DFT results

## inverse spinel MgIn₂S₄ (space group Imma, No. 74)
revPBE+D3 results
calculated band gap: 1.22 eV

## BIBO (BiB₃O₆)
B3LYP results
remark: it relaxed far from the starting structure
calculated band gap: 5.70 eV
experiment: band gap = 4.55 eV (single crystal)

## LaCuOTe (space group P4/nmm, No. 129)
HSE06+D3 results
calculated band gap: 2.11 eV
experiment: band gap = 2.4 eV (powder, optical measurement)

## Na₂Ti₆O₁₃ (space group C2/m, No. 12)
B3LYP results
calculated band gap: 4.86 eV
experiment: band gap = 3.5 eV (powder)

## wolframite InTaO₄, geometry optimized with r2SCAN
LAK results
calculated band gap: 4.52 eV

## VCl3 (space group R-3)
BEEF-vdW results
calculated band gap: 0.00 eV
experiment: VCl3 (R-3): band gap = 2.08 eV (film, 1 layer, 4.3 K, scanning tunnelling spectroscopy)

## half-Heusler HfCoSb
vdW-DF3-opt2 results
calculated band gap: 1.13 eV

## rock salt CrN, geometry optimized with r2SCAN
r²SCAN0 results
calculated band gap: 2.61 eV

## chalcopyrite CdSnAs2 (space group I-42d), on the r2SCAN+rVV10 structure
TASK results
calculated band gap: 0.41 eV
experiment: band gap = 0.26 eV (chalcopyrite, 298 K)

## Tl₂Te₃ (space group Cc, No. 9), r2SCAN+rVV10 optimized structure
HSE06 with spin-orbit coupling results
calculated band gap: 0.51 eV
experiment: Tl2Te3 (C2/c): band gap = 0.7 eV (single crystal, conductivity and Hall effect)

## CaTaO₂N (space group Pmc2₁, No. 26)
r²SCAN0 results
calculated band gap: 3.71 eV
experiment: CaTaO2N (alloy, Pnma): band gap = 2.44 eV

## Ba₅In₄Te₄S₇ (space group Imm2, No. 44)
r²SCAN+D4 results
calculated band gap: 1.68 eV
experiment: band gap = 2.13 eV (optical absorption edge)

## α-TeO₂, geometry optimized with r2SCAN
QSGW with the vertex results
calculated band gap: 5.16 eV
experiment: band gap = 3.69 eV (powder, 295 K, diffuse reflectance)

## LiZnP (space group F-43m), on the r2SCAN structure
HSE06 with spin-orbit coupling results
calculated band gap: 1.87 eV
experiment: band gap = 2.04 eV (half-Heusler)

## pyrite-type ZnS₂
HSE06 results
calculated band gap: 2.51 eV
experiment: band gap = 2.7 eV

## kesterite-type Cu₂ZnGeSe₄, geometry optimized with r2SCAN
LC-ωPBE results
calculated band gap: 5.49 eV
experiment: band gap = 1.38 eV (powder, diffuse reflectance)